Calculated properties

HSE run on alpha-NaFeO2 (space group R-3m) finished: average volume per atom = 10.6 Å^3/atom [experimental value: NaFeO2 (Pna21): volume 13.60 Å³/atom (diffraction)]
r²SCAN run on La8Bi3I8 (space group P-3m1) finished: magnetization M = 0.10 Bohr magnetons per atom
r²SCAN run on Na7Fe2S6 (space group C2/m) finished: maximum local magnetic moment = 3.53 μB, μ_0M = 0.00 T, E(lowest non-FM order) − E(FM) = -9 meV per magnetic atom
r²SCAN run on LaReC2 (space group Cmcm) finished: average volume per atom = 15.8 Å^3/atom
r2SCAN+rVV10 run on ZnMn4S5 (space group P3m1) finished: average volume per atom = 20.7 Å^3/atom
r2SCAN+rVV10 run on Hf5FeTe2 (space group I4/mcm), ISPIN = 1 finished: crystal density = 12.39 g/cm3, cohesion energy = 5.81 eV/atom, DOS at the Fermi level = 0.73 per eV per atom
GGA-PBE run on VPt8 (space group I4/mmm) finished: elastic shear modulus = 86 GPa, Young's modulus = 231 GPa
GGA-PBE run on BaIrAl4Si2 (space group P4/mmm), ISPIN = 1 finished: crystal density = 5.30 g/cm3, cohesion energy = 4.55 eV/atom, DOS at the Fermi level = 0.28 per eV per atom
HSE run on cubic perovskite LiEuH3 finished: calculated E_g^dir = 1.63 eV
HSE run on Ba2MnTcO6 (space group P-3m1) finished: HSE06 band gap = 2.17 eV
r²SCAN run on Zr3Os4CuBe (space group C2/m) finished: average volume per atom = 15.9 Å^3/atom
r²SCAN run on BaLaAlTiO6 (space group R3m) finished: crystal density = 6.27 g/cm3, decomposition energy (negative if stable) = 31 meV per atom, cohesion energy = 6.61 eV/atom
r2SCAN+U fit to orders, Monte Carlo run on Tl2CoPdF6 (space group P4/mmm) finished: T_N from exchange constants fitted to spin-configuration energies = 555 K
r2SCAN+U run on Rb2KFeF5 (space group P-42_1m) finished: average volume per atom = 18.2 Å^3/atom
r2SCAN+U run on MnIrO3 (space group R-3) finished: magnetization M = 0.80 Bohr magnetons per atom
r2SCAN+rVV10 run on NbMoO3Cl5 (space group Cm) finished: calculated E_g^dir = 2.58 eV